Computed values

ordered In0.6Ga0.4P in I-4m2, No. 119 by r²SCAN => computed widest gap near the Fermi level 1.330 eV, computed gap between filled and empty levels 1.330 eV
AlGa2Rh4Y in R-3m, No. 166 by r²SCAN => volume 15.0 Å³ per atom
FeCrTa2 in Pm-3m, No. 221 by r²SCAN => lattice constant a 6.135 Å, density 13.51 g/cm³, mean distance to the nearest neighbour 2.654 Å, mean distance from Cr to its 8 nearest neighbours 2.659 Å
HgGeSe in P3m1, (11-20) surface, 7.9 Å film by WC => ionization energy 4.71 eV
SnPd5Se2 in I4/mmm, No. 139 by LDA => density of states within about 0.2 eV of the Fermi level 0.410 states/eV per atom
VTiC(100) in I-4m2, No. 119, 6.2 Å thick by HSE (remark: doubtful: it includes the strain energy of another functional's geometry) => surface energy 2.15 J/m²
Sn2GaSb(110) in I-42d, No. 122, 6.7 Å thick by GGA-PBEsol => work function 4.37 eV
FeSr3N3 in P63/m, No. 176, Y_Sr, sublattice concentration 1/12 by GGA-PBEsol => substitution energy -0.73 eV
Ag2Te3Mo3O16 in C2, neutral O vacancy (site 3 of 8), 24-atom cell by HSE (remark: doubtful) => computed widest gap near the Fermi level 2.095 eV; vs lab value: undoped Ag2Te3Mo3O16 (C2): band gap 2.85 eV
In3Au4Pd2(001) in C2/c, No. 15, 7.6 Å thick by HSE => work function 4.61 eV
PdRh8(100) in I4/mmm, No. 139, 8.0 Å thick by rVV10 => density of states within about 0.2 eV of the Fermi level 1.770 states/eV per atom
Y3Sb2Se in P-3m1, No. 164 by HSE (remark: doubtful: it includes the strain energy of another functional's geometry) => formation energy -1.61 eV per atom